With r2SCAN, we obtain for Co3GaGe3 (C2, no. 5) a heat of formation of -0.04 eV/atom. With r2SCAN, we obtain for Ta2Zn4N (P312, no. 149) a heat of formation of -0.27 eV/atom. With r2SCAN, we obtain for PtSi3 (R-3m, no. 166) a heat of formation of -0.32 eV/atom. With r2SCAN, we obtain for Zr2GeO2 (P-1, no. 2) a heat of formation of -2.53 eV/atom. With r2SCAN, we obtain for CaAgCuCl4 (Pnma, no. 62) a heat of formation of -1.50 eV/atom. Calculations on Y2PtP2S (R-3m) with r²SCAN+rVV10 yield a heat of formation of -1.50 eV/atom. With r2SCAN, we obtain for Ti2GeN (P6_3/mmc, no. 194) a heat of formation of -1.30 eV/atom. Calculations on SrZrO3 (R-3c, no. 167) with r2SCAN yield a heat of formation of -3.58 eV/atom. As measured, SrZrO3 (orthorhombic perovskite, Pnma) has a formation enthalpy of -1768 kJ/mol (powder, 298.15 K, emf third-law analysis combined with binary oxide data). Calculations on Hg6TiV2S6 (R-3) with r2SCAN yield a heat of formation of -0.70 eV/atom. With r²SCAN+rVV10, we obtain for Nb2MoO7 (C2/m, no. 12) a heat of formation of -2.64 eV/atom. Calculations on CuAlN2 (I-42d, no. 122) with r²SCAN+rVV10 yield a heat of formation of -0.22 eV/atom. With r2SCAN, we obtain for Ta3Mo3C (P4/mmm, no. 123) a heat of formation of -0.33 eV/atom. With r²SCAN+rVV10, we obtain for VSbF8 (P1, no. 1) a heat of formation of -2.77 eV/atom. Calculations on NiPdF4 (P2_1, no. 4) with r²SCAN+U yield a heat of formation of -1.83 eV/atom. With r2SCAN, we obtain for FeIr (P4/nmm) a heat of formation of -0.06 eV/atom. With r²SCAN+U, we obtain for SnV3O8 (P1, no. 1) a heat of formation of -2.31 eV/atom. With r²SCAN+U, we obtain for VO2(B) a heat of formation of -2.46 eV/atom. When VO2 (monoclinic, P21/c) is measured, the formation enthalpy is -713.8 kJ/mol (298 K). With r²SCAN+rVV10, we obtain for SmPtGeBr7 (C2/m, no. 12) a heat of formation of -1.16 eV/atom. With r2SCAN, we obtain for Mn2Ti3N5 (I4/mmm, no. 139) a heat of formation of -1.39 eV/atom. With r²SCAN+U, we obtain for FeRhO3 (P63/mmc) a heat of formation of -1.33 eV/atom. Calculations on Cu2ZnAs2 (Cmcm, no. 63) with r²SCAN+rVV10 yield a heat of formation of 0.06 eV/atom. With r²SCAN+U, we obtain for Li4Cr3Nb2V3O16 (Cm, no. 8) a heat of formation of -2.60 eV/atom. With r2SCAN, we obtain for CaF2 (I4_1/amd, no. 141) a heat of formation of -4.13 eV/atom. Experimentally, CaF2 (Fm-3m) has a formation enthalpy of -1220 kJ/mol (298 K). Calculations on AlBSF4 (P21) with r²SCAN+rVV10 yield a heat of formation of -2.88 eV/atom.